DFT results

| Compound | Space group | Case | Method | Remark | Result | experiment |
|---|---|---|---|---|---|---|
| Ge2 Sb2 Se2 Te3 | Cm, #8 | +0.5% axial strain in the [100] direction | r2SCAN | - | strain energy 0.064 meV/atom; longitudinal stress in uniaxial tension (+) or compression (−) 0.214 GPa | - |
| GeS2 | P6222 | - | r2SCAN | - | ρ$_{calc}$ 2.594 g/cc; average distance from each atom to its closest neighbor 2.236 Å; lattice parameter a 6.521 Å; lattice parameter c 7.131 Å; average nearest-neighbor distance at the 2-coordinate S site 2.236 Å | GeS2 (orthorhombic, Fdd2): density 3.01 g/cm³ |
| ZrPI | - | sheet | HSE06@PBE | doubtful | EA 4.30 eV | - |
| 3C-SiC | F$\bar{4}$3m, #216 | pressurized to 5 GPa | GFN1-xTB (tight binding) | - | computed electronic band gap 1.91 eV | SiC (3C, F-43m) at ambient pressure: band gap 2.36 eV (298 K) |
| CsCl-type RbI | Pm$\bar{3}$m, #221 | pressurized to 1 GPa | PBEsol | - | B$_{0}$ 19 GPa | RbI (CsCl structure, Pm-3m): bulk modulus 10.1 GPa (high-pressure phase, equation-of-state fit extrapolated to zero pressure, high-pressure X-ray diffraction) |
| zincochromite (ZnCr$_{2}$O$_{4}$) | - | +2.4% isotropic strain within the (001) plane | MACE-MPA-0 (machine-learned potential) | not the ground state | V/N 11.1 Å³/atom | unstrained ZnCr2O4 (Fd-3m): volume 10.32 Å³/atom (298 K, diffraction) |
| Cl2 K5 P1 S4 | Amm2, #38 | same cell size and shape as Ag$_{5}$PS$_{4}$Cl$_{2}$ | revPBE | - | hole effective mass m$_{h}$* harmonically averaged over directions 1.157 m_e | - |
| Ag2 Fe3 Na4 O6 | C2/c, #15 | - | PBE+U | - | lattice parameter a 11.98 Å; cell parameter along the b axis 12.99 Å; lattice parameter c 5.984 Å; lattice angle β of the conventional cell 116.2 ° | - |
| Al2 B6 Mn1 | C2/m, #12 | - | PW91 | - | DOS within ~0.2 eV of E$_{F}$ 0.250 states/eV per atom; degree of spin polarisation around E$_{F}$ 4.61 %; maximum spin magnetic moment on a single atom 2.383 μB | - |
| Pt2Ag2AlAs | P4mm | +1% biaxial strain in the (100) plane | PBEsol | - | V/N 16.9 Å³/atom | - |
| Ge1 S8 Si1 Sn2 | Pmmm, #47 | - | r2SCAN | - | enthalpy of formation -0.21 eV atom⁻¹ | - |
| C4 Cr4 V1 Zr1 | C2/m, #12 | - | LDA | - | computed electronic band gap 0.00 eV | - |